{"formula": "MoVS2Se2", "sg": "P3m1", "xc": "r²SCAN", "N(E) within ~0.4 eV of E_F [states/eV per atom]": 0.156, "spin polarisation in the vicinity of the Fermi level [%]": -36.86, "maximum atom-resolved spin moment [Bohr magnetons]": 0.947}
{"formula": "cobalt magnesium chromium oxide (CoMgCr4O8)", "sg": "F-43m", "case": "substitutional N on the O site (next to 1 Co and 3 Cr), 12.5% N", "xc": "HSE", "remark": "not the ground state", "calculated maximum gap around the Fermi energy [eV]": 1.904, "calculated gap between the highest occupied and lowest unoccupied levels [eV]": 1.319, "net μ_spin per cell [Bohr magnetons]": 14, "maximum atom-resolved spin moment [Bohr magnetons]": 2.903}
{"formula": "potassium sodium palladium hydride (KNaPdH4)", "sg": "I-4m2", "xc": "PET-MAD-S 1.6 (machine-learned potential)", "shear sound speed (polycrystalline) [km s⁻¹]": 1.928, "Debye characteristic temperature from elastic data [K]": 253.3}
{"formula": "anti-PbCl2-type cesium selenide (001) surface", "case": "21.4 Å film", "xc": "GGA-PBEsol", "ionization energy [eV]": 2.91}
{"formula": "Ag4Al3GaSe4Te4", "sg": "C2", "xc": "GGA-PBEsol", "CBM effective mass [mₑ]": 0.09}
{"formula": "Mg2SSe", "sg": "R3m", "case": "neutral S vacancy (site 1 of 2), 32-atom cell", "xc": "r²SCAN", "average nearest-neighbor outward relaxation at the defect site [Å]": -0.143, "largest displacement magnitude among host-lattice atoms [Å]": 0.314}
{"formula": "ferroelectric sodium nitrite", "xc": "GGA-PBEsol", "unit-cell parameter a [Å]": 3.547, "b [Å]": 5.418, "cell length c [Å]": 5.520, "density ρ [g/cc]": 2.160, "mean distance to the closest neighbouring atom [Å]": 1.566, "average distance between N and its 2 nearest neighbours [Å]": 1.267, "expt.": "a = 3.518, b = 5.382, c = 5.535 Å (120 K, on the paper's own axes), density = 2.168 g/cm³ (β, 298 K)"}
{"formula": "α-GeSe", "sg": "Pnma", "case": "sheet, 1 layer", "xc": "optB88-vdW", "electron affinity (EA) [eV]": 3.53, "expt.": "GeSe (Pnma): electron affinity = 4.27 eV (ionisation energy less the band gap)"}
{"formula": "MnAl2O4 spinel", "sg": "Fd-3m", "case": "neutral Al vacancy, 56-atom cell, from the pure elements", "xc": "GGA-PBE", "formation energy E_f [eV]": 6.38}
{"formula": "ordered Hf0.75Zr0.25O2", "sg": "Pmm2", "case": "neutral vacancy on the Hf sublattice (site 1 of 2), 24-atom cell", "xc": "optB86b-vdW", "net μ_spin per cell [Bohr magnetons]": 4, "maximum atom-resolved spin moment [Bohr magnetons]": 0.584}
{"formula": "ordered MoSSe0.5Te0.5", "sg": "P3m1", "case": "neutral vacancy on the Mo sublattice (next to 6 S), 24-atom cell", "xc": "DFT-LDA", "net μ_spin per cell [Bohr magnetons]": 0.000, "maximum atom-resolved spin moment [Bohr magnetons]": 0.000}
{"formula": "Ba2SrSnHf4O12", "sg": "I4/mmm", "xc": "GGA-PBE", "ΔE_f [eV per atom]": -3.16}